Simulation summary

## C₂H₇N₃O₂ (space group No. 2), (010) in-plane biaxial strain of +2.4%
B3LYP results
calculated lowest direct band-gap energy E_dir: 5.614 eV

## InYAl₂N₄ (space group No. 156), (0001) in-plane biaxial strain of +1.5%
evGW@r2SCAN results
calculated lowest direct band-gap energy E_dir: 2.644 eV

## Ba₃PbW₂O₆F₈ (space group No. 1)
HSE06 results
calculated lowest direct band-gap energy E_dir: 4.911 eV

## vacancy-ordered double perovskite Cs₂PtCl₆ (space group No. 225), -0.8% [110] uniaxial strain
evGW0@r2SCAN results
calculated lowest direct band-gap energy E_dir: 5.011 eV
experiment: unstrained Cs2PtCl6 (Fm-3m): optical gap = 2.16 eV (powder)

## BeK₂F₄ (space group No. 121)
r2SCAN results
calculated lowest direct band-gap energy E_dir: 7.475 eV

## CBrN (space group Imm2)
HSE06+D3 results
calculated lowest direct band-gap energy E_dir: 6.604 eV
reciprocal of the direction-averaged inverse hole effective mass: 1.572 m₀

## C₄H₆I₂N₂Zn (space group No. 63), at p = 1 GPa
rVV10 results
calculated lowest direct band-gap energy E_dir: 3.548 eV

## NaBrF₂ (space group No. 166)
HSE06 results
calculated lowest direct band-gap energy E_dir: 3.142 eV